Compound & Symmetry & Case & Theory & Volume [Å^3/atom] & measured \\
\hline
Co3Ni & Pm-3m & at 4.5 GPa & revTPSS & 10.2 & - \\
RbTaF3 & Pm-3m & - & HSE06 & 16.1 & - \\
Ir$_2$In$_3$ & P$\bar{3}$m1, trigonal & - & PBEsol & 19.2 & - \\
ordered LaZn$_{1.5}$Hg$_{1.5}$Si & C2, monoclinic & - & SOGGA & 20.1 & - \\
ordered Hg$_{0.2}$Zn$_{0.8}$Te & I$\bar{4}$, tetragonal & - & r2SCAN & 29.8 & - \\
hexagonal GaP & - & +3.6% isotropic strain within the (10$\bar{1}$0) plane & PET-OMAD-S (machine-learned potential) & 21.1 & unstrained GaP (F-43m): volume 20.24 Å³/atom (diffraction) \\
AuCu$_4$ & I4/m, tetragonal & - & PBEsol & 12.5 & - \\
W5Mo4 & I4/mmm & - & PET-OMAD-S (machine-learned potential) & 15.5 & - \\
HfS$_3$ & P2$_1$/m, monoclinic & +1.5% [010] uniaxial strain & r2SCAN+D3(BJ) & 20.5 & - \\
MgPb$_5$SSe$_5$ & P2/m, monoclinic & +4.5% isotropic strain within the (001) plane & HSE06 & 28.7 & - \\
Mo$_3$Ge$_2$Sn & P3m1, trigonal & - & r2SCAN & 21.1 & - \\
Ti$_2$Si$_3$ & P6$_3$/mmc, hexagonal & - & OFR2 & 16.4 & - \\
ordered In$_{0.5}$Ga$_{0.5}$S & P2$_1$/m, monoclinic & - & MACE-MPA-0 (machine-learned potential) & 30.7 & - \\
V$_8$Pd & I4/mmm, tetragonal & at p = 4.5 GPa & PBEsol & 12.8 & - \\
Fr$_2$LuAgI$_6$ & Fm$\bar{3}$m, cubic & - & PBEsol & 41.1 & - \\
RbTlIn$_2$Se$_2$ & P$\bar{1}$, triclinic & - & PET-MAD-S 1.6 (machine-learned potential) & 31.3 & - \\